At the GGA-PBEsol level, cubic perovskite caesium calcium fluoride (remark: without LO-TO splitting) shows a top optical phonon of 362 cm-1.

At the GGA-PBEsol level, cubic MgAgAs (F-43m, no. 216) (remark: without LO-TO splitting) shows a top optical phonon of 206 cm-1.

At the GGA-PBEsol level, tetragonal Ni₂TlS₂ (I4/mmm, no. 139) (remark: without LO-TO splitting) shows a top optical phonon of 316 cm-1.

Measurements on LiF (Fm-3m) find a highest zone-centre phonon of 305.2 cm⁻¹. According to GGA-PBEsol, cubic lithium fluoride (Fm-3m, no. 225) (remark: without LO-TO splitting) has a top optical phonon of 315 cm-1.

At the PET-OMAD-S (machine-learned potential) level, alpha-titanium (remark: without LO-TO splitting) shows a top optical phonon of 228 cm-1.

At the PET-OMAD-S (machine-learned potential) level, D022 TaAl3 (I4/mmm) (-3.6% biaxial strain in the (110) plane, other dimensions held) (remark: without LO-TO splitting) shows a top optical phonon of 416 cm-1.

According to PET-MAD-S 1.6 (machine-learned potential), cubic NbIr₃ (Pm-3m, no. 221) (remark: without LO-TO splitting) has a top optical phonon of 175 cm-1.

At the SevenNet-0 (machine-learned potential) level, fluorite-type lanthanum dihydride (Fm-3m, no. 225) (biaxially strained by +2% in the (001) plane) (remark: without LO-TO splitting) shows a top optical phonon of 684 cm-1.

At the r²SCAN level, cubic tantalum(IV) carbide (remark: without LO-TO splitting) shows a top optical phonon of 541 cm-1.

At the GGA-PBEsol level, C49 zirconium disilicide (remark: without LO-TO splitting) shows a top optical phonon of 447 cm-1.

At the r²SCAN level, orthorhombic VWC (Pmn2₁, no. 31) (remark: without LO-TO splitting) shows a top optical phonon of 722 cm-1.

At the GGA-PBEsol level, hexagonal AgScO₂ (P6₃/mmc, no. 194) (remark: without LO-TO splitting) shows a top optical phonon of 672 cm-1.

At the r²SCAN level, rock-salt ZrN (Fm-3m) (-2% biaxial strain in the (001) plane) (remark: without LO-TO splitting) shows a top optical phonon of 543 cm-1.

In experiments on unstrained ZnO (P63mc), the highest zone-centre phonon is 551.7 cm⁻¹ (single crystal, 10 K, inelastic neutron scattering). At the WC level, wurtzite zinc monoxide (+1.5% [0001] uniaxial strain) (remark: without LO-TO splitting) shows a top optical phonon of 552 cm-1.

At the r²SCAN level, tetragonal NbTaC₂ (P4/nmm, no. 129) (remark: without LO-TO splitting) shows a top optical phonon of 626 cm-1.

When Al4C3 (R-3m) is measured, the highest zone-centre phonon is 864 cm⁻¹ (the highest of six Raman-active modes, at room temperature, by Raman spectroscopy, on a powder). At the PET-OMAD-S (machine-learned potential) level, rhombohedral tetraaluminium tricarbide (R-3m, no. 166) (P = 10 GPa) (remark: without LO-TO splitting) shows a top optical phonon of 901 cm-1.

At the GGA-PBEsol level, silver subfluoride (Ag₂F) (P-3m1, no. 164) (remark: without LO-TO splitting) shows a top optical phonon of 257 cm-1.

At the PET-OMAD-S (machine-learned potential) level, trigonal WSiN₂ (P3m1, no. 156) (remark: without LO-TO splitting) shows a top optical phonon of 992 cm-1.

According to PET-OMat-S (machine-learned potential), tetragonal TiAgRu₂ (I-4m2, no. 119) (remark: without LO-TO splitting) has a top optical phonon of 213 cm-1.

In experiments on Sn (alpha (diamond cubic), Fd-3m), the highest zone-centre phonon is 196.7 cm⁻¹ (film, 300 K, Raman mapping). According to r²SCAN, α-Sn (Fd-3m) (remark: without LO-TO splitting) has a top optical phonon of 189 cm-1.

At the GGA-PBEsol level, TiHfCAs (P3m1) (remark: without LO-TO splitting) shows a top optical phonon of 591 cm-1.

At the GGA-PBEsol level, YAg (Pm-3m) (remark: without LO-TO splitting) shows a top optical phonon of 124 cm-1.

At the PET-OMAD-S (machine-learned potential) level, hcp lutecium (P = 1 GPa) (remark: without LO-TO splitting) shows a top optical phonon of 116 cm-1.

At the MACE-MPA-0 (machine-learned potential) level, tetragonal Rh₃Ag (P4/mmm, no. 123) (remark: without LO-TO splitting) shows a top optical phonon of 179 cm-1.

When KZnF3 (Pm-3m) is measured, the highest zone-centre phonon is 408.1 cm⁻¹ (single crystal, infrared reflectivity at room temperature). According to PET-OMAD-S (machine-learned potential), perovskite KZnF3 (Pm-3m) (remark: without LO-TO splitting) has a top optical phonon of 415 cm-1.

In experiments on YPO4 (I41/amd), the highest zone-centre phonon is 1058 cm⁻¹ (Raman). According to GGA-PBEsol, tetragonal yttrium(III) phosphate (remark: without LO-TO splitting) has a top optical phonon of 1039 cm-1.

According to GGA-PBEsol, AuCu I (P = 6 GPa) (remark: without LO-TO splitting) has a top optical phonon of 222 cm-1.

At the GGA-PBEsol level, half-Heusler ScNiSb (F-43m) (-1.2% uniaxial strain along [001]) (remark: without LO-TO splitting) shows a top optical phonon of 257 cm-1.

At the GGA-PBEsol level, A15 V3Si (Pm-3n) (remark: without LO-TO splitting) shows a top optical phonon of 353 cm-1.

As measured, PbTiO3 (tetragonal, P4mm) at ambient pressure has a highest zone-centre phonon of 794 cm⁻¹ (single crystal, A1(LO3) mode, Raman). According to GGA-PBEsol, tetragonal PbTiO3 (P4mm) (at 20 GPa) (remark: doubtful; without LO-TO splitting) has a top optical phonon of 618 cm-1.

According to PET-OMat-S (machine-learned potential), hcp elemental cadmium (-0.8% [0001] uniaxial strain) (remark: doubtful: it relaxed to a cell whose proportions differ from the given one's by over 8%; without LO-TO splitting) has a top optical phonon of 106 cm-1.

In experiments on unstrained SiO2 (P3221), the highest zone-centre phonon is 1157 cm⁻¹ (1.5 K, infrared reflectivity fit). According to GGA-PBEsol, α-quartz silicon(IV) oxide (P3₁21, no. 152) (biaxially strained by +2.4% in the (0001) plane) (remark: without LO-TO splitting) has a top optical phonon of 1148 cm-1.